Task: estimate the evGW0 from r²SCAN result for chalcopyrite cadmium germanium diphosphide.
Answer: E<sub>g</sub>^dir (evGW₀) 1.73 eV
When CdGeP2 (I-42d) is measured, the band gap is 1.8 eV (chalcopyrite, 298 K).

Task: estimate the evGW0 from r²SCAN result for monoclinic AgGaSTe (Cc).
Answer: E<sub>g</sub>^dir (evGW₀) 1.88 eV

Task: estimate the evGW0 from r²SCAN result for rhombohedral calcium carbodiimide (R-3m).
Answer: E<sub>g</sub>^dir (evGW₀) 6.93 eV

Task: estimate the evGW0 from r²SCAN result for Sr4HfO6 (R-3c).
Answer: E<sub>g</sub>^dir (evGW₀) 6.25 eV

Q: What does evGW0 from r²SCAN give for tetragonal AgCdGaTe<sub>3</sub> (I-42d)?
A: The E<sub>g</sub>^dir (evGW₀) is 1.54 eV.

Task: estimate the evGW0 from r²SCAN result for orthorhombic MgP<sub>2</sub> (Pna2<sub>1</sub>).
Answer: E<sub>g</sub>^dir (evGW₀) 2.67 eV

Task: estimate the evGW0 from r²SCAN result for triclinic K<sub>2</sub>N<sub>2</sub>O<sub>5</sub> (P1).
Answer: E<sub>g</sub>^dir (evGW₀) 7.76 eV

Q: What does evGW0 from r²SCAN give for rhombohedral GaInMgO<sub>4</sub> (R3m)?
A: The E<sub>g</sub>^dir (evGW₀) is 4.71 eV.

Task: estimate the evGW0 from r²SCAN result for trigonal Ga<sub>3</sub>Ge<sub>2</sub>O<sub>14</sub>Sr<sub>3</sub>Ta (P321).
Answer: E<sub>g</sub>^dir (evGW₀) 6.53 eV

Task: estimate the evGW0 from r²SCAN result for GeSiSe3 (P21/c).
Answer: E<sub>g</sub>^dir (evGW₀) 2.75 eV

Q: What does evGW0 from r²SCAN give for rhombohedral As<sub>3</sub>CsO<sub>12</sub>Zr<sub>2</sub> (R-3c)?
A: The E<sub>g</sub>^dir (evGW₀) is 7.94 eV.

Task: estimate the evGW0 from r²SCAN result for rhombohedral Pt<sub>2</sub>RbS<sub>3</sub> (R-3m).
Answer: E<sub>g</sub>^dir (evGW₀) 2.40 eV

Task: estimate the evGW0 from r²SCAN result for hexagonal C<sub>6</sub>N<sub>6</sub>O<sub>3</sub> (P6<sub>3</sub>/m).
Answer: E<sub>g</sub>^dir (evGW₀) 5.45 eV

Q: What does evGW0 from r²SCAN give for monoclinic ZrO2 (P21/c)?
A: The E<sub>g</sub>^dir (evGW₀) is 5.85 eV.
Experiment gives ZrO2 (P21/c) a smallest direct gap of 5.3 eV (monoclinic, electron energy loss spectroscopy).

Q: What does evGW0 from r²SCAN give for rhombohedral Li<sub>2</sub>O<sub>11</sub>Ta<sub>4</sub> (R-3c)?
A: The E<sub>g</sub>^dir (evGW₀) is 5.80 eV.

Q: What does evGW0 from r²SCAN give for triclinic Ag<sub>23</sub>F<sub>8</sub>S<sub>8</sub>Tl (P1)?
A: The E<sub>g</sub>^dir (evGW₀) is 1.78 eV.

Task: estimate the evGW0 from r²SCAN result for orthorhombic S<sub>3</sub>SnZr (Pnma).
Answer: E<sub>g</sub>^dir (evGW₀) 1.93 eV
When S3SnZr (Pnma) is measured, the band gap is 1.21 eV (powder, optical measurement).

Q: What does evGW0 from r²SCAN give for monoclinic C<sub>2</sub>HN<sub>7</sub>O<sub>6</sub> (P2<sub>1</sub>/c)?
A: The E<sub>g</sub>^dir (evGW₀) is 7.35 eV.

Q: What does evGW0 from r²SCAN give for chalcopyrite cadmium tin diphosphide?
A: The E<sub>g</sub>^dir (evGW₀) is 1.17 eV.
Experimentally, it has a band gap of 1.14 eV.

Task: estimate the evGW0 from r²SCAN result for trigonal BiGeTe<sub>3</sub> (P-31m).
Answer: E<sub>g</sub>^dir (evGW₀) 0.96 eV

Task: estimate the evGW0 from r²SCAN result for cubic rubidium sulphide.
Answer: E<sub>g</sub>^dir (evGW₀) 4.54 eV

Task: estimate the evGW0 from r²SCAN result for tetragonal AuCl<sub>3</sub>Cs<sub>4</sub> (P4/mmm).
Answer: E<sub>g</sub>^dir (evGW₀) 5.00 eV

Q: What does evGW0 from r²SCAN give for tetragonal ordered Mg<sub>0.5</sub>Hg<sub>0.5</sub>SnP<sub>2</sub> (I-4)?
A: The E<sub>g</sub>^dir (evGW₀) is 1.38 eV.

Q: What does evGW0 from r²SCAN give for Sn3GeO5 (P21)?
A: The E<sub>g</sub>^dir (evGW₀) is 3.42 eV.

Q: What does evGW0 from r²SCAN give for orthorhombic ordered Sn<sub>0.75</sub>Ge<sub>0.25</sub>O<sub>2</sub> (Immm)?
A: The E<sub>g</sub>^dir (evGW₀) is 3.56 eV.

Task: estimate the evGW0 from r²SCAN result for monoclinic Sb<sub>3</sub>Se<sub>6</sub>Y (P2<sub>1</sub>/m).
Answer: E<sub>g</sub>^dir (evGW₀) 1.24 eV

Q: What does evGW0 from r²SCAN give for X2-Y2SiO5 (C2/c)?
A: The E<sub>g</sub>^dir (evGW₀) is 7.60 eV.
As measured, it has an optical gap of 6.69 eV (8 K).

Q: What does evGW0 from r²SCAN give for tetragonal AsBSi<sub>2</sub> (I-42d)?
A: The E<sub>g</sub>^dir (evGW₀) is 0.80 eV.

Task: estimate the evGW0 from r²SCAN result for Zn2SiSe4 (I-4).
Answer: E<sub>g</sub>^dir (evGW₀) 3.32 eV

Q: What does evGW0 from r²SCAN give for monoclinic Br<sub>4</sub>NbOTl (C2)?
A: The E<sub>g</sub>^dir (evGW₀) is 3.06 eV.

Q: What does evGW0 from r²SCAN give for cubic ordered Hg<sub>0.75</sub>Zn<sub>0.25</sub>S (P-43m)?
A: The E<sub>g</sub>^dir (evGW₀) is 1.02 eV.

Task: estimate the evGW0 from r²SCAN result for hexagonal BeLa<sub>3</sub>S<sub>7</sub>Sc (P6<sub>3</sub>).
Answer: E<sub>g</sub>^dir (evGW₀) 2.81 eV